Calculated properties

formula	symmetry	system	functional	remark	result	observed
ScAlN2	Pmmn	-	DFT-PBE	doubtful: it includes the strain energy of another functional's geometry	E_f -1.5 eV atom⁻¹	-
Hf4CN	Cmmm	(010) surface, t_film = 11.4 Å	DFT-PBE	-	mean density of states in a window of roughly ±0.2 eV centred on EF 0.743 states/eV per atom	-
Janus PtSSe	P3m1	sheet, layer number N = 1	DFT (LDA)	doubtful	ionisation energy 5.8 eV	-
CuAl2S4	-	neutral S vacancy defect (next to 3 Cu) in a sheet, periodic cell with 28 atoms	DFT-PBEsol	-	z_max − z_min of the atomic positions 9.161 angstrom; average outward displacement of the defect's nearest neighbors 0.563 angstrom; maximum host-atom displacement 0.563 angstrom	-
FeTaSe4	Cm	sheet, layer count 4	PBE+D3(BJ)	doubtful	mean density of states in a window of roughly ±0.2 eV centred on EF 0.301 states/eV per atom	-
GeSi2N4	Cc	neutral Ge vacancy defect, periodic cell with 28 atoms	DFT-PBEsol	-	average outward displacement of the defect's nearest neighbors 0.017 angstrom; maximum host-atom displacement 0.104 angstrom	-
silicon nitride	-	(0001) film, roughly 7 angstroms thick	DFT-PBEsol	-	calculated bandgap energy 1.9 eV	-
TaSnSe4	P-3m1	-	PBE+D3(BJ)	-	mean density of states in a window of roughly ±0.4 eV centred on EF 0.314 states/eV per atom	-
ZrTa2C3	Immm	(001) surface, t_film = 9.6 Å	SevenNet-l3i5 (machine-learned potential)	-	surface energy γ 2.9 J/m^2	-
W2AlN	P6_3/mmc	(10-10) surface, t_film = 4.9 Å	DFT-r2SCAN	-	calculated bandgap energy 0.0 eV	-
α-SnO	P4/nmm	-	MACE-MPA-0 (machine-learned potential)	doubtful: it includes the strain energy of another functional's geometry	E_f -1.4 eV atom⁻¹	formation enthalpy -285.8 kJ/mol (298 K, Barin thermochemical tables)
FeCo2	Cmcm	-	DFT-r2SCAN	-	mean density of states in a window of roughly ±0.2 eV centred on EF 0.875 states/eV per atom; spin polarisation of the electronic states near the Fermi level -72.43 %; largest atomic spin magnetic moment 2.808 μ_B	-
D0c Pt3Al	-	Ge atom occupying an Al lattice site, substituted fraction x = 1/8	DFT-r2SCAN	-	mean density of states in a window of roughly ±0.4 eV centred on EF 0.478 states/eV per atom	-
ZrTi3Si3Ge	Pm	neutral Ti vacancy (site 1 of 3), 32-atom cell, from the pure elements	PET-OMat-S (machine-learned potential)	-	ΔEf 2.8 eV	-
BiSbTe3	-	neutral Te-on-Bi antisite defect in a sheet, periodic cell with 35 atoms	DFT-PBE	-	calculated max. energy gap near EF 0.609 eV; calculated highest occupied to lowest unoccupied eigenvalue gap 0.000 eV	-
GaAlAsSb	R3m	-	DFT-PBE	-	cell parameter a 4.223 angstrom; c-axis lattice parameter 20.75 angstrom	-